Computed values

According to DFT-r2SCAN, Heusler Ru₂MnSi (Fm-3m) (elements: metals) has an energy of the cheapest swap of two unlike atoms of 1.00 eV.
According to DFT-r2SCAN, a neutral copper monovacancy (V_Cu) in K₃Cu₃W₂S₇ (P2₁) has a change of the net moment by a vacancy of 0.00 μB.
At the PBE0 level, Ba₄CaMgH₁₂ (P-3m1) shows a volume of 15 Å³/atom.
According to DFT-HSE06, BaMn₂As₂ (barium manganese arsenide) (I4/mmm) has a calculated least direct gap of 1.30 eV and a calculated band gap with spin-orbit coupling of 0.97 eV. In experiments on BaMn2As2 (I4/mmm), the band gap is 0.86 eV (single crystal, infrared transmission).
At the DFT-r2SCAN level, Pa3AsN4 (R-3m) shows an energy of formation of -1.9 eV/atom.
According to DFT-r2SCAN, TiNbO4 (P21) has a volume of 10 Å³/atom.
According to r2SCAN+rVV10, a neutral silver monovacancy (V_Ag) in Ag₃NbSe₄ (P-43m) has a change of the net moment by a vacancy of 0.00 μB.
At the DFT-r2SCAN level, Na₂Sn(PO₄)₂ (P-3) shows a volume of 13 Å³/atom.
According to DFT-r2SCAN, interstitial H in PdSn4 (P3121) has a binding energy of one added H atom of -0.76 eV, a volume that one added H atom takes up of 7.2 Å³ and a change of the cell's net moment with one H atom added of 0.00 μB.
At the DFT-r2SCAN level, BaSb₂O₆ (barium antimonate) (P-31m) shows a hole self-trapping energy of 0.97 eV and a depth of the self-trapped hole's level of 2.67 eV.
According to DFT-r2SCAN, the (131) surface of ZrPt (Cmcm) has a surface energy of 1.9 J/m2.
At the DFT-r2SCAN level, a dilute Cu solute in Hf₅B₆ (Cmmm) shows a heat of solution of Cu of 0.99 eV, a heat of solution of Cu at saturation of 1.45 eV, a change of volume by one atom of Cu of 9.2 Å³ and an excess of the heat at saturation over that from the element of 0.46 eV.
According to r2SCAN+U+rVV10, Cu₁₅Al₁₆Si₄O₄₀ (Cm) has an energy of formation of -2.5 eV/atom.
At the DFT-r2SCAN level, Rb₂CaO₂ (Pbcn) shows an energy of formation of -1.9 eV/atom.
According to r2SCAN+rVV10, ZnHfTe (P4/nmm) has an energy of formation of -0.4 eV/atom.
At the DFT-HSE06 level, Zr2SeS3 (R-3m) shows a calculated least direct gap of 0.88 eV.
At the r2SCAN+rVV10 level, ordered PdTe₁.₅S₀.₅ (P6₃/mmc) (spin-unpolarized) shows an energy of formation of -0.3 eV/atom.
At the DFT-HSE06 level, AcWN₃ (Amm2) shows a volume of 13 Å³/atom.
According to DFT-r2SCAN, Ca₆CrRuN₆ (R3) (remark: the magnetic order is undecided) has a net moment of 0.0 μB/atom.
At the DFT-r2SCAN level, Ba₃Fe₃N₅ (P-1) shows a volume of 17 Å³/atom.
At the DFT-r2SCAN level, Ta₆Ni₁₆Ge₃As₄(001) surface (I4/mmm) (spin-unpolarized) shows a work function of 5.0 eV.
According to r2SCAN+U, CaTi2O4 (Cmcm) has a density of 4.28 g/cm³ and an energy above competing phases of -65 meV/atom.
At the DFT-r2SCAN level, Li₃In₁₇N₁₈ (Pm) shows an energy of formation of -0.1 eV/atom.
According to DFT-r2SCAN, Pt2GeSb (Pmmn) has a net moment of 0.0 μB/atom.